HgZnSeTe [Pmm2]
functional: Stillinger-Weber (force field)
volume: 28.0 Å³ per atom

SnGeN2 [I-42d], at 9 GPa
functional: optB88-vdW
volume: 14.0 Å³ per atom

Ga3Y [Pm-3m]
functional: DFT (PBE)
volume: 19.6 Å³ per atom

ZnGeO2 [P4/nmm]
functional: r2SCAN meta-GGA
volume: 14.7 Å³ per atom

BaBSiH [P3m1]
functional: PET-OMat-S (machine-learned potential)
volume: 16.3 Å³ per atom

Al8Rh2PtRu [C2/m]
functional: PET-OMat-S (machine-learned potential)
volume: 17.2 Å³ per atom

ScCu2InO4 [P2/m], -3% uniaxial strain along [100]
functional: SevenNet-0 (machine-learned potential)
volume: 13.5 Å³ per atom

EuO [R3m]
functional: DFT (PBEsol)
remark: not the ground state
volume: 19.5 Å³ per atom
lab value: EuO (Fm-3m): volume = 17.01 Å³/atom (diffraction)

LuOI [P4/nmm]
functional: PET-OMAD-S+D3(BJ) (machine-learned potential)
volume: 20.5 Å³ per atom
lab value: volume = 22.80 Å³/atom (293 K, diffraction)

ordered Hg0.25Zn0.75Te [P3m1], -1.5% biaxial strain in the (11-20) plane
functional: Stillinger-Weber (force field)
volume: 29.1 Å³ per atom

zinc blende ScN, at 4.5 GPa
functional: MACE-MPA-0 (machine-learned potential)
volume: 14.3 Å³ per atom
lab value: ScN (Fm-3m) at ambient pressure: volume = 10.94 Å³/atom (diffraction)

GaScYN3 [Cm], +3% biaxial strain in the (001) plane
functional: DFT (PBEsol)
volume: 12.3 Å³ per atom

NbTaLi2O6 [R-3]
functional: DFT (PBE)
volume: 10.9 Å³ per atom

HfS2 [P4_2/nmc]
functional: DFT-LDA
volume: 19.3 Å³ per atom

Ti2Hf2CN3 [R3m], +2% biaxial strain in the (0001) plane
functional: PET-OMat-S (machine-learned potential)
volume: 11.2 Å³ per atom

cubic SnBaO3 [Pm-3m], -1.2% biaxial strain in the (110) plane
functional: rigid-ion Morse (force field)
volume: 13.8 Å³ per atom
lab value: unstrained SnBaO3 (Pm-3m): volume = 13.87 Å³/atom (diffraction)

Ta5CN4 [R-3m], at 3 GPa
functional: DFT (PBEsol)
volume: 10.5 Å³ per atom

RuSrO2S [P4/mmm]
functional: MACE-MPA-0 (machine-learned potential)
volume: 16.1 Å³ per atom

AlInAsSb [P3m1]
functional: PET-MAD-S 1.6 (machine-learned potential)
volume: 28.9 Å³ per atom

GaScZnC2 [P-4m2]
functional: SevenNet-0 (machine-learned potential)
volume: 13.6 Å³ per atom

GaCoHf [P-62m]
functional: DFT (PBEsol)
volume: 14.7 Å³ per atom

As2O5 [Fdd2], +1.2% biaxial strain in the (100) plane
functional: DFT (PBEsol)
volume: 15.7 Å³ per atom
lab value: unstrained As2O5 (P212121): volume = 12.07 Å³/atom (diffraction)

AlScYN3 [Amm2], at 8 GPa
functional: MACE-MPA-0 (machine-learned potential)
volume: 11.6 Å³ per atom

Ni11PdFe2Mn2 [Amm2], +1% biaxial strain in the (100) plane
functional: DFT (PBEsol)
volume: 11.1 Å³ per atom